Computed values

Calculations on MgSiS<sub>3</sub> in No. 148 with HSE yield a calculated E<sub>g</sub> of 2.54 eV.
With SCAN, we obtain for PdPtSn<sub>2</sub>S<sub>8</sub> in No. 2 ((100)-plane biaxial strain: +2.4%) a calculated E<sub>g</sub> of 0.57 eV.
With HSE, we obtain for Li<sub>2</sub>PbGeS<sub>3</sub>Se in No. 8 a calculated E<sub>g</sub> of 2.75 eV.
With HSE, we obtain for B<sub>2</sub>PAs in No. 26 a calculated E<sub>g</sub> of 1.49 eV.
Calculations on CaBeSe<sub>2</sub> in No. 8 with HSE yield a calculated E<sub>g</sub> of 2.81 eV.
With B3LYP, we obtain for kesterite CZTSe in No. 82 ((100)-plane biaxial strain: +0.5%) a calculated E<sub>g</sub> of 1.04 eV. When unstrained Cu2ZnSnSe4 (I-4) is measured, the band gap is 1.05 eV (single crystal, electrolyte electroreflectance).
Calculations on CdCu<sub>2</sub>ZnO<sub>4</sub> in No. 111 with HSEsol (remark: doubtful) yield a calculated E<sub>g</sub> of 2.13 eV.
Calculations on PbRe<sub>2</sub>O<sub>6</sub> in No. 162 with GGA-PBEsol yield a calculated E<sub>g</sub> of 0.00 eV.
Calculations on RbLiCaTe<sub>2</sub> in No. 119 with HSE yield a calculated E<sub>g</sub> of 3.12 eV.
With WC, we obtain for RbLuO<sub>2</sub> in No. 194 a calculated E<sub>g</sub> of 3.36 eV.
With r²SCAN, we obtain for černýite (CCdTS) a calculated E<sub>g</sub> of 0.29 eV. In experiments on it, the band gap is 1.4 eV (tetragonal).
With r²SCAN, we obtain for NaBe4As3 in R-3m a calculated E<sub>g</sub> of 0.89 eV.
With r²SCAN, we obtain for PbZn<sub>4</sub>SSe<sub>4</sub> in No. 119 a calculated E<sub>g</sub> of 1.27 eV.
Calculations on Pd<sub>3</sub>Zn in No. 221 ((001)-plane biaxial strain: +1.5%) with HSE12 yield a calculated E<sub>g</sub> of 0.00 eV.
Calculations on Rb<sub>4</sub>HgSb<sub>2</sub> in No. 166 with HSE yield a calculated E<sub>g</sub> of 1.33 eV.
With rev-vdW-DF2, we obtain for Sb<sub>2</sub>S<sub>2</sub>Se in No. 166 (3 GPa) (remark: doubtful: the gap is so narrow that the bands may be crossed or inverted) a calculated E<sub>g</sub> of 0.04 eV. When Sb2S2Se (alloy, Pnma) is measured, the band gap is 1.42 eV (film, optical transmission).
With HSE12s, we obtain for Ta<sub>2</sub>SiP in No. 99 a calculated E<sub>g</sub> of 0.00 eV.
Calculations on Al<sub>3</sub>P<sub>2</sub>N in No. 115 with HSE yield a calculated E<sub>g</sub> of 2.20 eV.
Calculations on InGeI2Br in Cm with B1WC yield a calculated E<sub>g</sub> of 2.22 eV.
Calculations on Ti<sub>4</sub>TaWAl<sub>6</sub> in No. 12 with r2SCAN+D3(BJ)-ATM yield a calculated E<sub>g</sub> of 0.00 eV.
With HSE, we obtain for Ba2CaSe3 in P-3m1 a calculated E<sub>g</sub> of 2.78 eV.
With DD-r2SCANH, we obtain for CaAl2SnO6 in R3 a calculated E<sub>g</sub> of 5.74 eV.
Calculations on Ga<sub>3</sub>AlPAs<sub>3</sub> in No. 160 with GGA-PBEsol yield a calculated E<sub>g</sub> of 0.92 eV.
Calculations on K<sub>2</sub>Mg<sub>2</sub>PBi in No. 99 with HSE yield a calculated E<sub>g</sub> of 1.34 eV.
Calculations on TaFe<sub>2</sub>Al in No. 225 (lattice parameters set to VFe<sub>2</sub>Al values) with HSE yield a calculated E<sub>g</sub> of 1.52 eV.
With optB86b-vdW, we obtain for Al4GaInP2As4 in Cm a calculated E<sub>g</sub> of 1.51 eV.
Calculations on YAlSe3 in R3m with DD-RSH-CAM yield a calculated E<sub>g</sub> of 2.34 eV.
Calculations on BaSrFe<sub>2</sub>Rh<sub>2</sub>P<sub>4</sub> in No. 21 with HSE yield a calculated E<sub>g</sub> of 0.00 eV.
With MS-B86bl, we obtain for Ni7Al in I4/mmm a calculated E<sub>g</sub> of 0.00 eV.
With r2SCAN0, we obtain for Cd<sub>5</sub>HgTe<sub>6</sub> in No. 157 a calculated E<sub>g</sub> of 2.22 eV.
Calculations on Rb<sub>2</sub>PdF<sub>5</sub> in No. 123 ((100)-plane biaxial strain: -1.2%) with r2SCAN+SOC yield a calculated E<sub>g</sub> of 0.00 eV.
With SCAN+rVV10, we obtain for In5Ga2P5As2 in R3m (+1.5% biaxial strain in the (0001) plane, other dimensions held) a calculated E<sub>g</sub> of 0.27 eV.